Calculated properties

According to LDA, hexagonal NaNbSe2 (P63/mmc) (compare: elements) has a V_LDA of 19.32 A^3/atom and an energy of formation ΔEf (DFT-LDA) of -1.088 eV atom⁻¹. As measured, it has a volume of 20.10 Å³/atom (diffraction).
At the r²SCAN level, monoclinic BaCu2HfSe4 (C2/m) shows a clamped-ion permittivity ε∞ computed with the r2SCAN functional of 9.32.
According to r²SCAN, orthorhombic ZnAlPSe (Pmn21) has a cell volume per atom of 21.5 A^3/atom.
According to r²SCAN+U, tetragonal Ac2FeAlO6 (P4/mmm) has a calculated smallest direct band-gap energy Eg,dir of 2.72 eV.
According to r²SCAN, monoclinic RbFeF3 (C2/m) has a calculated smallest direct band-gap energy Eg,dir of 0.70 eV.
At the r²SCAN level, orthorhombic lead palladium oxide (Imma) shows a magnetic moment per atom of 0.00 Bohr magnetons per atom.
According to DD-r²SCANH with spin-orbit coupling, tetragonal LuBiO4 (I-4m2) has a bandgap difference (lowest direct − fundamental, DD-r2SCANH) of 0.39 eV.
At the r²SCAN level, orthorhombic Ce4Ni15Al5 (Amm2) shows a calculated Eg of 0.00 eV.
According to r²SCAN+U+rVV10, TiVMo2O6 (R3) has a cell volume per atom of 11.1 A^3/atom.
At the r²SCAN+rVV10 level, monoclinic K2CuBeCl6 (P21/m) shows a density ρ of 2.44 g/cc and a cohesive energy per atom of 3.47 eV atom⁻¹.
According to HSEsol, tetragonal Tl4Ge3Br12 (I4/mmm) has a density ρ of 5.79 g/cc and a decomposition energy ΔEd (compound minus competing phases) of 108 meV/atom.
At the r²SCAN level, trigonal Pt2RhSe6 (P-31m) shows a ΔEf of -0.47 eV atom⁻¹.
At the r²SCAN level, orthorhombic calcium metatantalate (Pmc21) shows a G-modulus of 81 GPa and a modulus of elasticity in tension of 202 GPa.
At the r²SCAN level, monoclinic gadolinium oxyorthosilicate (P21/c) shows a magnetic moment per atom of 0.00 Bohr magnetons per atom.
At the GGA-PBE level, cubic LiSr2IO6 (Fm-3m) shows a density ρ of 5.26 g/cc and a cohesive energy per atom of 4.29 eV atom⁻¹.
At the r²SCAN level, NaInSnS4 (P4122) shows a density ρ of 3.84 g/cc, a decomposition energy ΔEd (compound minus competing phases) of 46 meV/atom and a cohesive energy per atom of 3.46 eV atom⁻¹. When NaInSnS4 (hexagonal) is measured, the density is 3.102 g/cm³ (calculated from X-ray cell).